1. hexagonal ZrAuZn4 (space group P6/mmm, No. 191): r²SCAN+SOC cell volume per atom 15.9 A^3/atom
2. trigonal VWSe3Te (space group P3m1, No. 156): r²SCAN+D3(BJ) cell volume per atom 21.6 A^3/atom
3. SrCuAgSiSSe3 (space group P1): DFT (PBEsol) cell volume per atom 22.4 A^3/atom
4. V6RuMo (space group P4/mmm): LAK cell volume per atom 14.0 A^3/atom
5. Sr3CaLi2 (space group P4/mmm): DFT-LDA cell volume per atom 37.6 A^3/atom
6. MgZrIrAl (space group F-43m): r²SCAN+D3(BJ)-ATM cell volume per atom 16.4 A^3/atom
7. rhombohedral ordered Hg0.5Zn0.5S0.5Te0.5 (space group R3m, No. 160): r2SCAN meta-GGA cell volume per atom 27.2 A^3/atom
8. tetragonal CoSi2 (space group I4/mcm, No. 140), external pressure of 4.5 GPa: DFT (PBEsol) cell volume per atom 11.6 A^3/atom [observed: CoSi2 (Fm-3m) at ambient pressure: volume 12.87 Å³/atom (diffraction)]
9. rhombohedral Sr2Ir3Rh (space group R-3m, No. 166): SG4 cell volume per atom 18.6 A^3/atom
10. rhombohedral KSbTe2 (space group R3m, No. 160): OFR2 cell volume per atom 34.7 A^3/atom
11. hexagonal W3VC4 (space group P-6m2, No. 187): r2SCAN meta-GGA cell volume per atom 10.1 A^3/atom
12. rhombohedral InGa2B2As5 (space group R3m, No. 160): r2SCAN meta-GGA cell volume per atom 20.1 A^3/atom